First-principles data

Q: What does r2SCAN+U give for PdV$_2$O$_6$ (space group #2)?
A: The enthalpy of formation is -1.91 eV atom⁻¹.

Q: What does r2SCAN meta-GGA give for LiF (space group #194)?
A: The enthalpy of formation is -3.11 eV atom⁻¹.
Experimentally, LiF (Fm-3m) has a formation enthalpy of -616.9 kJ/mol (298 K, NIST-JANAF thermochemical tables).

Q: What does r2SCAN+rVV10 give for Na$_3$LuY$_2$(P$_2$S$_6$)$_3$ (space group #4)?
A: The enthalpy of formation is -1.08 eV atom⁻¹.

Q: What does r2SCAN meta-GGA give for LaB$_2$ (space group #191)?
A: The enthalpy of formation is -0.26 eV atom⁻¹.

Q: What does r2SCAN+rVV10 give for GdIn13TeSe20 (space group P1)?
A: The enthalpy of formation is -0.74 eV atom⁻¹.

Task: estimate the r2SCAN meta-GGA result for Ni$_2$Rh$_2$Ga$_3$Sn$_2$ (space group #129).
Answer: enthalpy of formation -0.34 eV atom⁻¹

Task: estimate the HSE06 hybrid DFT result for MgSb2O6 (space group P42/mnm).
Answer: enthalpy of formation -1.78 eV atom⁻¹
When MgSb2O6 (P42/mnm) is measured, the formation enthalpy is -1733 kJ/mol (at 298 K, from the Gibbs energy and entropy).

Q: What does r2SCAN+rVV10 give for β-GaS (space group #194)?
A: The enthalpy of formation is -0.77 eV atom⁻¹.
Experiment gives GaS (P63/mmc) a formation enthalpy of -194.1 kJ/mol (298 K).

Task: estimate the r2SCAN+rVV10 result for CsSc4B6O2 (space group R-3m).
Answer: enthalpy of formation -1.47 eV atom⁻¹

Q: What does r2SCAN meta-GGA give for SmPaO$_4$ (space group #227)?
A: The enthalpy of formation is -3.97 eV atom⁻¹.

Q: What does HSE06 hybrid DFT give for NaBiO3 (space group P-31c)?
A: The enthalpy of formation is -1.08 eV atom⁻¹.

Q: What does r2SCAN+rVV10 give for Th$_3$ON$_2$Te$_2$ (space group #115)?
A: The enthalpy of formation is -2.41 eV atom⁻¹.

Task: estimate the r2SCAN+rVV10 result for Cu2CdSnTe3Se (space group Cm).
Answer: enthalpy of formation -0.28 eV atom⁻¹

Task: estimate the r2SCAN meta-GGA result for Mg$_2$IrCu$_3$ (space group #194).
Answer: enthalpy of formation -0.17 eV atom⁻¹

Task: estimate the r2SCAN+rVV10 result for luzonite-type In$_{0.75}$Ga$_{0.25}$As (space group #215).
Answer: enthalpy of formation -0.37 eV atom⁻¹

Q: What does r2SCAN+rVV10 give for Sr$_4$Al$_6$O$_{13}$ (space group #217)?
A: The enthalpy of formation is -3.29 eV atom⁻¹.

Task: estimate the r2SCAN+rVV10 result for KTaSeS (space group #186) (ISPIN = 1).
Answer: enthalpy of formation -1.22 eV atom⁻¹

Task: estimate the r2SCAN meta-GGA result for Pd11AgSn2Te4 (space group P4mm).
Answer: enthalpy of formation -0.29 eV atom⁻¹

Q: What does r2SCAN meta-GGA give for Ca$_6$FeCrN$_6$ (space group #174)?
A: The enthalpy of formation is -1.01 eV atom⁻¹.

Q: What does r2SCAN+rVV10 give for Li$_2$MgSnS$_4$ (space group #7)?
A: The enthalpy of formation is -1.22 eV atom⁻¹.

Task: estimate the r2SCAN meta-GGA result for Zr$_3$In (space group #51).
Answer: enthalpy of formation -0.27 eV atom⁻¹

Task: estimate the HSE06+D3 result for MoSeS (space group #186).
Answer: enthalpy of formation -0.86 eV atom⁻¹

Task: estimate the r2SCAN+rVV10 result for SbAs$_3$Te$_6$ (space group #11).
Answer: enthalpy of formation -0.01 eV atom⁻¹

Task: estimate the r2SCAN meta-GGA result for Y2Ni2O7 (space group P-1).
Answer: enthalpy of formation -1.99 eV atom⁻¹

Q: What does r2SCAN+U give for Li$_2$FeO$_2$ (space group #137)?
A: The enthalpy of formation is -1.75 eV atom⁻¹.

Q: What does r2SCAN+rVV10 give for Y$_2$CICl (space group #150)?
A: The enthalpy of formation is -1.52 eV atom⁻¹.

Q: What does HSE06 hybrid DFT give for Hf$_3$AsN$_3$ (space group #162)?
A: The enthalpy of formation is -1.45 eV atom⁻¹.

Task: estimate the r2SCAN meta-GGA result for orthorhombic perovskite LaGaO$_3$.
Answer: enthalpy of formation -2.96 eV atom⁻¹

Task: estimate the r2SCAN meta-GGA result for Na2O (space group Fm-3m).
Answer: enthalpy of formation -1.38 eV atom⁻¹
Experimentally, Na2O (Fm-3m) has a formation enthalpy of -414.22 kJ/mol, or -1.431 eV/atom (298.15 K).

Task: estimate the HSE06+D3 result for HgZnAsI (space group #51).
Answer: enthalpy of formation -0.28 eV atom⁻¹

Task: estimate the r2SCAN+rVV10 result for Ba$_5$Ru$_2$O$_9$I$_2$ (space group #166).
Answer: enthalpy of formation -2.30 eV atom⁻¹

Task: estimate the r2SCAN meta-GGA result for RuP2O6 (space group C2/c).
Answer: enthalpy of formation -1.83 eV atom⁻¹